Simulation summary

Compound	Symmetry	Case	measured	Theory	Remark	Result
otavite (CdCO₃)	R3̄c	-	-	DFT (LDA)	-	mean electron mass 0.63 electron masses
Ga2BAs3	I-4m2	-	-	DFT (PBEsol)	without LO-TO splitting	top optical phonon 582 cm⁻¹
Al1 B1 P2	R3m	under uniaxial strain of -2% in the [112̄0] direction	-	DFT (LDA)	doubtful: the gap is so narrow that the bands may be crossed or inverted	calculated band gap 0.07 eV
fluorite-type LaH₂	-	P = 5 GPa	-	DFT (r2SCAN)	-	electron-phonon coupling constant λ 0.245; electrons' mean free path at 300 K 9.089 nm
Na	Im3̄m	P = 4 GPa	Na (Im-3m) at ambient pressure: plasma energy = 5.91 eV (from optical plasma edge, core polarisation neglected)	PW91	-	density of states within about 0.2 eV of the Fermi level 0.390 states/eV per atom; mean Fermi velocity 11.38 10⁵ m/s; Drude plasma energy (mean over directions) 6.897 eV; resistivity times mean free path, ρλ (mean over directions) 11.45 10⁻¹⁶ Ω m²
Be2 Mg1 P2	P3̄m1	-	-	PET-MAD-S 1.6 (machine-learned potential)	-	energy of formation -0.57 eV per atom
3R-CuAlO₂	-	under uniaxial strain of +1.5% in the [112̄0] direction	unstrained CuAlO2 (delafossite 3R, R-3m): hole mass = 0.9 m_e (single crystal, in the basal plane, 300 K, ARPES)	DFT (PBEsol)	doubtful	hole mass (harmonic mean over directions) 2.092 m_e
antifluorite Rb2S	Fm-3m	-0.8% biaxial strain in the (001) plane	-	DFT (PBE)	doubtful	hole mass (harmonic mean over directions) 3.503 m_e
Nb₂GaC MAX phase	P6₃/mmc	-	density = 7.73 g/cm³, a = 3.131 Å (Cr2AlC type)	DFT (PBEsol)	-	density 7.836 g/cm³; mean distance to the nearest neighbour 2.329 Å; lattice constant a 3.118 Å; lattice constant c 13.47 Å; mean distance from the Nb site to its 3 nearest neighbours 2.170 Å
hexagonal close-packed Lu	-	P = 2 GPa	-	DFT (r2SCAN)	doubtful	mean Fermi velocity 3.196 10⁵ m/s
zinc-blende GaP	F-43m	at 8 GPa	GaP (F-43m) at ambient pressure: volume = 20.24 Å³/atom (diffraction)	MS2	-	volume 19.2 Å³ per atom
B1 Li1 O4 Pb1	I4̄	in the LiBGeO₄ lattice	-	DFT (PBEsol)	-	mean distance to the nearest neighbour 1.586 Å; mean distance from the Pb site to its 4 nearest neighbours 2.044 Å
Al1 Ga1 N2	P4/mmm	(001)-plane biaxial strain: -2.4%	-	DFT (PBEsol)	-	volume 8.6 Å³ per atom
Ta1 W7	Im3̄m	-	-	DFT (PBE)	-	volume 16.4 Å³ per atom
SrHgO2	R-3m	on the lattice of BaHgO2	-	DFT (PBEsol)	-	static permittivity 10.2
zinc-blende ZnS	F4̄3m	P = 10 GPa	ZnS (F-43m) at ambient pressure: Poisson's ratio = 0.318 (isotropic average of measured elastic constants), longitudinal speed of sound = 5.4 km/s (from the elastic moduli and density), transverse speed of sound = 2.776 km/s (295 K, Voigt-Reuss-Hill average of measured elastic constants); ZnS (cubic, F-43m) at ambient pressure: Debye temperature = 315 K (300 K)	DFT (LDA)	-	Poisson's ratio (Hill average) 0.379; longitudinal speed of sound in a polycrystal 6.051 km/s; transverse speed of sound in a polycrystal 2.668 km/s; elastic Debye temperature 349.5 K
zinc-blende InP	-	(111)-plane biaxial strain: -1.5%	unstrained InP (cubic, F-43m): band gap = 1.34 eV (293 K)	GW (G0W0 from PBEsol)	-	calculated smallest direct gap 1.219 eV
GaAl3Sb2As2	P-4m2	-	-	WC	-	volume 25.8 Å³ per atom
AlB2-type NbB2	P6/mmm	at 8 GPa	-	DFT (PBEsol)	without LO-TO splitting	top optical phonon 848 cm⁻¹
Ba1 Ge1 H1 Sc1	P6̄m2	-	-	DFT (PBEsol)	-	shear modulus (Hill average) 28.67 GPa; Young's modulus (Hill average) 72.31 GPa; Poisson's ratio (Hill average) 0.261; longitudinal speed of sound in a polycrystal 4.271 km/s; transverse speed of sound in a polycrystal 2.428 km/s; elastic Debye temperature 287.5 K
Se3 Te1 Zn4	P4̄3m	-	-	DFT (LDA)	-	calculated band gap 0.97 eV
C3 Ge1 Si4	P4̄3m	-	-	PET-OMAD-S (machine-learned potential)	-	energy of mixing from SiC and SiGe in the F-43m structure 367.8 meV/atom
Al3 In1 Sb4	R3m	-	-	PET-OMAD-S (machine-learned potential)	-	volume 30.4 Å³ per atom
K1 S2 Y1	R3̄m	P = 4 GPa	-	DFT (PBEsol)	-	shear modulus (Hill average) 36.10 GPa; Young's modulus (Hill average) 91.36 GPa; elastic constant C11 119.3 GPa; elastic constant C12 36.82 GPa; elastic constant C13 43.55 GPa
C2 P1 Sc2	I4/mmm	-	-	r²SCAN+rVV10	-	density of states within about 0.2 eV of the Fermi level 0.280 states/eV per atom
Mo2 Nb1 W1	Fm3̄m	-	-	DFT (PBEsol)	without LO-TO splitting	top optical phonon 250 cm⁻¹
hexagonal close-packed Mg	-	-	C13 = 21.6 GPa (hexagonal, single crystal), C33 = 61.7 GPa (single crystal, 298 K, adiabatic, ultrasonic pulse), C44 = 16.5 GPa (single crystal), Poisson's ratio = 0.291, longitudinal speed of sound = 5700 m/s (hcp, 293 K), transverse speed of sound = 3.1 km/s (293 K)	DFT (PBEsol)	-	elastic constant C13 20.71 GPa; elastic constant C33 69.47 GPa; elastic constant C44 18.70 GPa; Poisson's ratio (Hill average) 0.274; longitudinal speed of sound in a polycrystal 6.018 km/s; transverse speed of sound in a polycrystal 3.357 km/s
C2 Ta1	P6/mmm	in the TaB₂ lattice	-	DFT (PBE)	-	density of states within about 0.2 eV of the Fermi level 0.488 states/eV per atom; mean Fermi velocity 7.832 10⁵ m/s
zinc-blende BP	-	(110)-plane biaxial strain: +1.5%	unstrained BP (F-43m): shear modulus = 136 GPa, Young's modulus = 324 GPa	DFT (PBEsol)	-	hole mass (harmonic mean over directions) 0.282 m_e; shear modulus (Hill average) 157.2 GPa; Young's modulus (Hill average) 351.4 GPa; energy relative to the unstrained cell 6.892 meV/atom; mean in-plane stress, positive in tension 6.278 GPa
B2 LiAg	-	-	-	PET-OMAD-S (machine-learned potential)	without LO-TO splitting	top optical phonon 338 cm⁻¹
cristobalite-like BPO₄	-	P = 4.5 GPa	BPO4 (I-4) at ambient pressure: density = 2.81 g/cm³; BPO4 (tetragonal, I-4) at ambient pressure: a = 4.342, c = 6.645 Å	DFT (PBEsol)	-	lattice constant a 4.228 Å; lattice constant c 6.649 Å; density 2.956 g/cm³; mean distance to the nearest neighbour 1.472 Å; shortest distance from P to its first shell of neighbours 1.535 Å; longest distance from P to its first shell of neighbours 1.535 Å
N2 Si1 Zn1	R3m	-	-	DFT (PBEsol)	-	elastic constant C13 97.32 GPa; elastic constant C33 371.3 GPa; elastic constant C44 76.81 GPa; Poisson's ratio (Hill average) 0.287; longitudinal speed of sound in a polycrystal 8.017 km/s; transverse speed of sound in a polycrystal 4.384 km/s